With PBE, we obtain for rhodium(IV) oxide (I4<sub>1</sub>/amd) a formation energy per atom of -0.63 eV per atom. As measured, RhO2 (P42/mnm) has a formation enthalpy of -244.9 kJ/mol (powder, 298.15 K, solid-state EMF cell).
With MACE-MPA-0 (machine-learned potential), we obtain for MgGeSb<sub>2</sub> (R3m) a formation energy per atom of 0.00 eV per atom.
With LDA, we obtain for In<sub>8</sub>Se<sub>7</sub>S (Pm) a formation energy per atom of -0.51 eV per atom.
Calculations on tetragonal SmB5P (P4mm) with SevenNet-0 (machine-learned potential) yield a formation energy per atom of -0.40 eV per atom.
With LDA, we obtain for Ge<sub>2</sub>Ti<sub>2</sub>Te<sub>5</sub> (P-3m1) (remark: doubtful: it includes the strain energy of another functional's geometry) a formation energy per atom of -0.36 eV per atom.
Calculations on TaAl (Pm-3m) with PBEsol yield a formation energy per atom of 0.09 eV per atom. Experimentally, TaAl (phase not stated) has a formation enthalpy of -19.2 kcal/mol (298 K).
Calculations on MoCoAl<sub>2</sub> (P4/mmm) with PBE (remark: doubtful: it includes the strain energy of another functional's geometry) yield a formation energy per atom of -0.32 eV per atom.
With PBEsol, we obtain for Li<sub>6</sub>NBr<sub>3</sub> (Fm-3m) a formation energy per atom of -1.14 eV per atom.